DFT results

formula; space group; system; theory; remark; calculated smallest direct gap [eV]; experiment
GeS; R3m; -; PBE0; doubtful: the step to a band edge, which was taken from another method's bands, may not hold here; 0.915; GeS (Pnma): smallest direct gap = 1.6 eV (single crystal, room-temperature absorption)
BaGaGeH; No. 156; -; GGA-PBEsol; -; 0.215; -
rock-salt NaF; Fm-3m; -; B3LYP; -; 8.689; band gap = 11.5 eV
BeSO4; I-4; -; SCAN; -; 8.067; -
double perovskite Cs2NaBiCl6; -; -; GGA-PBEsol; -; 3.840; -
InP; -; -; r2SCANh; -; 1.601; band gap = 1.35 eV (300 K)
cuprite (Cu2O); -; under uniaxial strain of +0.5% in the [001] direction; GGA-PBEsol; -; 0.543; unstrained Cu2O (Pn-3m): band gap = 2.1 eV (298 K)
c-BP; -; under uniaxial strain of +2.4% in the [111] direction; PBE0; -; 4.648; BP (F-43m): smallest direct gap = 4.25 eV (film, photo- and electroreflectance)
Cd2SSe; P-4m2; -1% uniaxial strain along [001]; HSE06@PBE; -; 1.654; -
bromellite (BeO); -; (0001)-plane biaxial strain: -0.5%; r2SCAN meta-GGA; -; 8.635; unstrained BeO (P63mc): band gap = 10.6 eV
GaAlAs2; No. 156; at 4 GPa; PBEsol+D3(BJ); -; 1.055; -
vacancy-ordered double perovskite Rb2SnCl6; No. 225; at 0.5 GPa; GW (G0W0 from PBE); -; 4.988; Rb2SnCl6 (Fm-3m) at ambient pressure: optical gap = 4.42 eV (powder, diffuse reflectance)
Ge3Si; P-4m2; -; r2SCAN meta-GGA; -; 0.881; -
LaPS4; No. 82; -; HSE06@PBE; -; 3.008; -
cubic BAs; No. 216; (001)-plane biaxial strain: +2%; GLLB-SC; -; 3.351; unstrained BAs (zinc blende, F-43m): smallest direct gap = 4.12 eV (300 K, spectroscopic ellipsometry)
GaAl3As4; No. 156; -; HSE06@PBE; -; 1.862; Ga0.25Al0.75As (alloy, F-43m): smallest direct gap = 2.42 eV (300 K, Schottky barrier photoresponse)
chalcopyrite ZnGeP2; No. 122; -; GGA-PBEsol; -; 1.251; smallest direct gap = 2.37 eV (chalcopyrite, 298 K)
rock-salt MgSe; No. 225; under uniaxial strain of +3% in the [110] direction; GW (G0W0 from PBEsol); -; 3.477; unstrained MgSe (zinc blende, F-43m): band gap = 4.05 eV (300 K)
half-Heusler NbFeSb; -; -; TPSS; -; 1.282; -
Cs2GeCl6; No. 225; -; GGA-PBEsol; -; 2.177; -
rock-salt CaSe; Fm-3m; at 6 GPa; HSE06 hybrid DFT; -; 3.902; CaSe (NaCl structure, Fm-3m) at ambient pressure: smallest direct gap = 4.9 eV (2 K, at X)
LaNbSe4; No. 15; -; r2SCAN meta-GGA; -; 0.414; -
InAl2As3; No. 156; cell parameters taken from GaAl2As3; HSE06@PBE; -; 2.076; -
InBPSb; No. 160; (0001)-plane biaxial strain: +1.5%; vdW-DF-C09; -; 0.534; -